Within DFT (PBEsol), Lu2YLaO6 [Pm, monoclinic] is found to have an electron effective mass of 0.59 m_e. Hf2GeSiO8 [Pmmm] was studied in HSE06@PBE, where its theoretical band gap equals 3.43 eV. Hf2BiNaO6 [I-42m, tetragonal] was studied in DFT (PBE) (remark: doubtful), where its hole mass (harmonic mean over directions) equals 1.481 m_e. hexagonal pentaniobium trisilicide ((11-20) in-plane biaxial strain of -3%, no out-of-plane cell relaxation) was studied in PET-MAD-S 1.6 (machine-learned potential), where its energy relative to the unstrained cell equals 38.87 meV/atom and its mean in-plane stress, positive in tension equals -13.76 GPa. Within DFT (PBE), Ti3Hf2C5 [R-3m, rhombohedral] ((0001) in-plane biaxial strain of +0.5%) is found to have a density of states within about 0.2 eV of the Fermi level of 0.158 states/eV per atom, an energy relative to the unstrained cell of 0.895 meV/atom and a mean in-plane stress, positive in tension of 2.565 GPa. diamond-cubic Ge [Fd-3m] was studied in GFN1-xTB (tight binding), where its shear modulus (Hill average) equals 32.73 GPa, its Young's modulus (Hill average) equals 84.84 GPa, its elastic constant C11 equals 103.8 GPa, its elastic constant C12 equals 52.20 GPa, its elastic constant C44 equals 38.36 GPa and its Poisson's ratio (Hill average) equals 0.296. Measurements on it find a shear modulus of 56.6 GPa (diamond, isotropic polycrystal average), a Young's modulus of 128 GPa, a C11 of 128.5 GPa (cubic, 298 K), a C12 of 48.3 GPa (diamond, 300 K), a C44 of 68 GPa (diamond, 300 K) and a Poisson's ratio of 0.207 (isotropic average of measured elastic constants). CoAu3AgCd3 [P4mm] (-2.4% uniaxial strain along [001]) was studied in DFT (PBE), where its mean transverse strain equals 1.206 %. Within DFT (PBE), EuCo2Al9 [P6/mmm] (at 5 GPa) is found to have a volume of 16.5 Å³/atom. When EuCo2Al9 (P6/mmm) at ambient pressure is measured, the volume is 17.40 Å³/atom (293 K, diffraction). Within PBE+D3, rhombohedral lanthanum aluminate ((0001) in-plane biaxial strain of +3%) is found to have a theoretical band gap of 4.02 eV. Measurements on unstrained LaAlO3 (perovskite, R-3c) find a band gap of 5.6 eV. tetragonal BaC2 [I4/mmm] was studied in DFT (PBE), where its lattice constant a equals 4.393 Å, its lattice constant c equals 7.252 Å, its density equals 3.830 g/cm³, its mean distance to the nearest neighbour equals 1.841 Å and its shortest distance from Ba to another atom equals 2.994 Å. Experimentally, BaC2 (I4/mmm) has a = 4.4, c = 7.04 Å (CaC2 type) and a density of 3.895 g/cm³ (tetragonal, X-ray). Within DFT (r2SCAN), AlYSe3 [Pm-3m, cubic] (P = 2.5 GPa) is found to have a volume of 22.4 Å³/atom. Within DFT (PBEsol), In3GaAs3Bi [Amm2, orthorhombic] is found to have a volume of 29.1 Å³/atom.